Calculated properties

1. tetragonal TiVO₄ (titanium vanadium oxide) [I-4m2, tetragonal], (001) in-plane biaxial strain of -1.5%: GGA-PBEsol cell volume per atom 11 Å³/atom
2. trigonal Pb₄Mg₂Se₅Te [P-3m1, trigonal]: GGA-PBEsol cell volume per atom 27 Å³/atom
3. orthorhombic Hf₃PO [Cmcm, orthorhombic]: SevenNet-l3i5 (machine-learned potential) cell volume per atom 16 Å³/atom
4. trigonal ZnHgSSe [P3m1, trigonal]: GGA-PBEsol cell volume per atom 24 Å³/atom
5. monoclinic Ga₂Se₃, +1% [001] uniaxial strain: PET-MAD-S 1.6 (machine-learned potential) cell volume per atom 25 Å³/atom [lab value: unstrained Ga2Se3 (Cc): volume 24.56 Å³/atom (diffraction)]
6. Ba5Pt2Sn [I4/mcm]: SevenNet-l3i5 (machine-learned potential) cell volume per atom 38 Å³/atom
7. Sc4Sb3Se [Cmmm], -0.5% biaxial strain in the (001) plane: PET-OMAD-S (machine-learned potential) cell volume per atom 23 Å³/atom
8. tetragonal Fe₄Pt₄Ni intermetallic [I4/mmm, tetragonal], external pressure of 8 GPa: EAM (force field) cell volume per atom 12 Å³/atom
9. C4H7BrINTe2 [Cc], -1% uniaxial strain along [001]: GGA-PBEsol cell volume per atom 16 Å³/atom
10. orthorhombic SnHg₃Se₂Te₂ [Cmm2, orthorhombic]: WC (remark: doubtful: it relaxed to a cell whose proportions differ from the given one's by over 8%) cell volume per atom 31 Å³/atom
11. rhombohedral MgBe₄SSe₄ [R3m, rhombohedral], (10-10) in-plane biaxial strain of +1%: PET-OMAD-S (machine-learned potential) cell volume per atom 18 Å³/atom
12. Li7Nb12O24 [P-1]: HSE06 hybrid DFT (remark: doubtful: the cell isn't fully relaxed) cell volume per atom 11 Å³/atom
13. Ge3Sn4 [P-3m1]: PET-OMAD-S (machine-learned potential) cell volume per atom 24 Å³/atom
14. C4H24F12N12Zr2 [P-1]: r²SCAN+SOC (remark: doubtful: the cell may not be fully relaxed) cell volume per atom 10 Å³/atom
15. rhombohedral NiO (nickel oxide) [R-3m, rhombohedral], +0.75% [1-100] uniaxial strain: rigid-ion Morse (force field) cell volume per atom 9 Å³/atom [lab value: unstrained NiO (Fm-3m): volume 9.11 Å³/atom (diffraction)]
16. tetragonal YSn₃ intermetallic [P4/mmm, tetragonal]: PET-OMat-S (machine-learned potential) cell volume per atom 26 Å³/atom
17. trigonal NaCu₄S₄ (sodium copper sulfide) [P-3m1, trigonal]: GGA-PBEsol cell volume per atom 16 Å³/atom
18. rhombohedral Pb₅SnZnSe₇ (lead tin zinc selenide) [R3m, rhombohedral], external pressure of 6 GPa: GFN1-xTB (tight binding) cell volume per atom 23 Å³/atom
19. monoclinic Cr₅NiTe₈ (chromium nickel telluride) [P2/m, monoclinic], (001) in-plane biaxial strain of -0.5%: MACE-MPA-0 (machine-learned potential) cell volume per atom 24 Å³/atom
20. cubic Hf₃N₄ [I-43d, cubic], +1.2% [111] uniaxial strain: r2SCAN meta-GGA cell volume per atom 11 Å³/atom [lab value: unstrained Hf3N4 (I-43d): volume 10.75 Å³/atom (diffraction)]
21. triclinic C₁₈H₁₂N₄ [P-1, triclinic], (001) in-plane biaxial strain of +1.5%: rVV10 cell volume per atom 11 Å³/atom [lab value: unstrained C18H12N4 (P-1): volume 11.19 Å³/atom (295 K, diffraction)]
22. monoclinic LiAs₃O₈ [C2/m, monoclinic], (001) in-plane biaxial strain of +1.5%: GGA-PBEsol cell volume per atom 12 Å³/atom
23. orthorhombic Li₂HgSiS₂Se₂ [Fmm2, orthorhombic]: GGA-PBEsol cell volume per atom 22 Å³/atom
24. orthorhombic Mn₂Co₃NiAu₂N [Fmm2, orthorhombic], (001) in-plane biaxial strain of -0.75%: GGA-PBEsol cell volume per atom 11 Å³/atom